How well do first-principles methods describe hexagonal Gd2O2S (P-3m1)?

### Néel temperature
| source | value | notes |
|---|---|---|
| expt. | 5.7 K | hexagonal |
| expt. | 5.2 K | ceramic, specific heat |
| expt. | 5.5 K | from the specific heat's peak, on a polycrystal |
| r²SCAN | 5.8 K | calculated |